{"compound": "trigonal barium magnesium phosphide (BaMg₂P₂)", "space_group": "P3̄m1", "method": "r2SCAN+rVV10 shifted to the HSE06 gap", "static index of refraction (electronic only)": 2.67, "electronic dielectric constant": 7.14, "optical constant n at 589 nm": 3.04, "double refraction at long wavelengths": 0.058, "birefringence at a wavelength of 589 nm": 0.072, "direct absorption edge (α = 1 μm⁻¹) [eV]": 2.49}
{"compound": "Sr3Co2O4Cl2", "space_group": "I4/mmm", "method": "r2SCAN+U", "conduction-band effective mass [m_0]": 2.10}
{"compound": "cubic intermetallic Ba₃CaAu", "space_group": "Pm3̄m", "method": "r²SCAN", "450 nm reflectance [%]": 49, "550 nm reflectance [%]": 66, "633 nm reflectance [%]": 72, "650 nm reflectance [%]": 70}
{"compound": "La2RhPt", "space_group": "P21/m", "method": "r²SCAN", "perceptual lightness L*": 79, "CIELAB a*": -2, "CIELAB b*": 0.00, "chroma C*": 2}
{"compound": "FeIrO4", "space_group": "P2/c", "method": "r2SCAN+U", "occupation n_3d per Fe atom": 5.6, "Fe 3d-band center vs. EF (occupied states) [eV]": -6.60, "occupation n_5d per Ir atom": 6.4, "Ir 5d-band center vs. EF (occupied states) [eV]": -4.35, "occupation n_2p per O atom": 4.9, "O 2p-band center vs. EF (occupied states) [eV]": -4.44}
{"compound": "orthorhombic intermetallic CuZnGa", "space_group": "Pnma", "method": "r²SCAN", "E_form [eV atom⁻¹]": -0.07}
{"compound": "monoclinic potassium copper rhodium fluoride (K₃Cu₂RhF₉)", "space_group": "C2/m", "method": "r2SCAN+U", "volume [A^3/atom]": 13.7}
{"compound": "InGaN2", "space_group": "I-42d", "method": "HSE06", "calculated Eg^dir [eV]": 1.50, "calculated band gap with SOC [eV]": 1.51, "experiment": "In0.5Ga0.5N (alloy, wurtzite, P63mc): band gap 1.75 eV (film, 295 K, optical absorption)"}
{"compound": "monoclinic intermetallic Ca₃Ag₇Zn₄", "space_group": "C2/m", "method": "r²SCAN", "Ca 3d projected DOS at the Fermi level (states/eV per Ca atom)": 0.49, "Ag 4d projected DOS at the Fermi level (states/eV per Ag atom)": 0.037, "Zn 3d projected DOS at the Fermi level (states/eV per Zn atom)": 0.005}
{"compound": "rhombohedral calcium nickel germanide (Ca₂Ni₃Ge)", "space_group": "R3̄m", "method": "r²SCAN", "average volume of calcium atoms by Bader partitioning [Å³]": 12.7, "average volume of nickel atoms by Bader partitioning [Å³]": 16.8, "average volume of germanium atoms by Bader partitioning [Å³]": 19.7}
{"compound": "orthorhombic hafnium zirconium nitride (HfZr₂N)", "space_group": "Immm", "method": "r²SCAN", "Hf–N nearest-neighbor distance [angstrom]": 2.19, "Zr–N nearest-neighbor distance [angstrom]": 2.27}
{"compound": "rhombohedral F1 Hf1 N1", "space_group": "R3̄m", "method": "r2SCAN + spin-orbit coupling", "valence-band spin splitting [meV]": 0.00, "VB spin-splitting coefficient α [eV Å]": 0.00, "energy separation of the spin-split conduction bands [meV]": 0.00, "linear spin-splitting coefficient of the conduction band [eV Å]": 0.00}